DFT results

YGa2AlN4 (space group P2/m)
functional: LDA
average volume per atom: 10 Å³/atom

triclinic W12TaMo (space group P-1)
functional: PBE+rVV10L
N(E) within ~0.4 eV of E_F: 0.434 states/eV per atom

rhombohedral Ba2LaTaO6 (space group R-3), +2% isotropic strain within the (0001) plane
functional: SevenNet-l3i5 (machine-learned potential)
ΔE vs. the undeformed cell: 8.405 meV/atom
half-trace of the in-plane stress tensor (compression negative): 4.040 GPa

orthorhombic Cs2CrS2 (space group Ibam)
functional: PET-OMat-S (machine-learned potential)
average volume per atom: 34 Å³/atom

rhombohedral Mn2FeTe3 (space group R-3c), -3% isotropic strain within the (0001) plane
functional: PBEsol
lattice strain Δd/d_0 of the (0001) planes: 1.359 %

cubic ordered Cd0.75Zn0.25S (space group P-43m), sheared by +1.5% between the [001] and [110] axes
functional: PET-OMAD-S+D3(BJ) (machine-learned potential)
ΔE vs. the undeformed cell: 0.452 meV/atom
tangential stress: 0.432 GPa

tetragonal NiAgCu2 (space group I-4m2), +2.4% uniaxial deformation along [110]
functional: EAM (force field)
average volume per atom: 13 Å³/atom

In3GaAsSb3 (space group Amm2)
functional: rSCAN
remark: doubtful: it includes the strain energy of another functional's geometry
formation energy: -0.3 eV atom⁻¹

M'-YTaO4, -2% uniaxial deformation along [001]
functional: PET-OMAD-S (machine-learned potential)
ΔE vs. the undeformed cell: 3.523 meV/atom
axial stress under uniaxial loading (tensile positive): -4.664 GPa

monoclinic WMo5N6 (space group C2/m), +3% uniaxial deformation along [001]
functional: PET-MAD-S 1.6 (machine-learned potential)
average volume per atom: 10 Å³/atom

tetragonal BaTiO3 (space group P4mm), +1.6% isotropic strain within the (110) plane
functional: LDA
average volume per atom: 13 Å³/atom
measured: unstrained BaTiO3 (P4mm): volume 12.85 Å³/atom (diffraction)

orthorhombic ordered In0.75Al0.25Sb0.75As0.25 (space group Pmmm)
functional: PET-MAD-S 1.6 (machine-learned potential)
G_H: 26.86 GPa
Young's modulus (Voigt–Reuss–Hill average): 69.46 GPa

cubic Na (space group Im-3m)
functional: PBEsol+SOC
N(E) within ~0.2 eV of E_F: 0.463 states/eV per atom
average band velocity magnitude at E_F: 10.66 10⁵ m/s

BaSrTi2O6 (space group Pm), +0.75% uniaxial strain along [010]
functional: PBEsol
b: 7.922 Å
density ρ: 5.615 g/cm^3

monoclinic Al2B4N5As (space group Cm)
functional: rVV10
mean first-shell distance ⟨R⟩ for the As site: 2.075 Å

orthorhombic HfTa (space group Cmmm), sheared by +4.5% between the [001] and [010] axes
functional: PBE
computed energy gap: 0.0 eV

hexagonal NbWSe4 (space group P-6m2), -1.2% isotropic strain within the (0001) plane
functional: GFN1-xTB (tight binding)
N(E) within ~0.2 eV of E_F: 0.777 states/eV per atom
ΔE vs. the undeformed cell: 2.421 meV/atom
half-trace of the in-plane stress tensor (compression negative): -1.869 GPa

rhombohedral SnGeSb2Te5 (space group R3m), -2.4% isotropic strain within the (0001) plane
functional: r2SCAN+rVV10
lattice strain Δd/d_0 of the (0001) planes: 2.464 %

orthorhombic MnFePtNi (space group Pmmm), -1.5% isotropic strain within the (010) plane
functional: PBEsol
remark: not the ground state
average volume per atom: 12 Å³/atom

Cu4AuAgSn4 (space group Pm), on the lattice of Pd4AuAgSn4
functional: optB88-vdW
N(E) within ~0.2 eV of E_F: 0.369 states/eV per atom

Mg2AuCd (space group Fm-3m)
functional: LDA
formation energy: -0.4 eV atom⁻¹

tetragonal ordered Ge0.1Si0.9 (space group I-4m2)
functional: PBE
hole conductivity effective mass (directional harmonic mean): 0.208 m₀

monoclinic ordered Hf0.5Ti0.5Si (space group P2_1/m), (001) plane strained biaxially by +2.4%, remaining dimensions unchanged
functional: PET-OMat-S (machine-learned potential)
ΔE vs. the undeformed cell: 19.53 meV/atom
half-trace of the in-plane stress tensor (compression negative): 7.614 GPa

NbTaSi2 (space group Pmm2)
functional: PBEsol
average volume per atom: 16 Å³/atom